Simulation summary

- Mn₂IrCo₂PdGa₂ (space group P4̄m2), +2.4% biaxial strain in the (001) plane: PET-OMat-S (machine-learned potential) energy relative to the unstrained cell 8.547 meV/atom, mean in-plane stress, positive in tension 4.407 GPa
- B₇N₃Sb₂As₂ (space group P1): PBEsol (remark: doubtful) electron effective mass 0.39 m_e
- V2ReS6 (space group Cm), +1.5% uniaxial strain along [010], other dimensions held: r2SCAN+D3(BJ) density of states within about 0.2 eV of the Fermi level 0.408 states/eV per atom, energy relative to the unstrained cell 2.513 meV/atom, uniaxial stress, positive in tension 3.170 GPa
- BaCaBi (space group P4/nmm), on the lattice of BaCaSb: HSE06 theoretical band gap 0.00 eV
- Lu2Co3NiSi4 (space group Ibam), Ibam order with 50% unlike pairs: HISS density of states within about 0.4 eV of the Fermi level 0.306 states/eV per atom
- Hf₂SnSSe₅ (space group P3m1), +1% biaxial strain in the (0001) plane: r2SCAN+D3(BJ) electron effective mass 0.46 m_e
- Sr₂ZrSnO₆ (space group Fm3̄m): rigid-ion Morse (force field) volume 13.9 Å³/atom
- Ag₃GaTe₄ (space group I4̄2m): PBEsol elastic constant C33 60.69 GPa, elastic constant C44 11.39 GPa, Poisson's ratio (Hill average) 0.429
- Sn₃O₄ (space group P2₁/c): r2SCAN+rVV10 shortest distance from Sn to its first shell of neighbours 2.066 Å, longest distance from Sn to its first shell of neighbours 2.115 Å
- ordered GaSe₀.₂S₀.₈ (space group Immm): HSE06 formation energy -0.38 eV/atom
- ScIrPdB₂ (space group I4̄m2), on the lattice of ScIrCoB2: PBEsol bulk modulus 337 GPa
- r-BN (space group R3m), +3% shear strain between [1-100] and [11-20]: SCAN theoretical band gap 4.44 eV [measured: unstrained BN (3-layer polytype, R3m): optical gap = 5.95 eV (8 K, micro-photoluminescence)]
- Pd₂CoNi₄ (space group Imm2): MACE-MPA-0 (machine-learned potential) formation energy 0.04 eV/atom
- Cr₂GaC MAX phase: PBEsol reflectance at 589 nm 49.54 %, refractive index at 589 nm 4.029, extinction coefficient at 589 nm 2.578, refractive index at 193 nm 1.587, extinction coefficient at 193 nm 3.260
- Zn₂BiSbO₆ (space group R3̄): PET-OMat-S (machine-learned potential) bulk modulus 131 GPa
- HfMnO₄ (space group P2₁/c): PBEsol hole mass (harmonic mean over directions) 2.313 m_e, largest spin moment on one atom 2.620 μB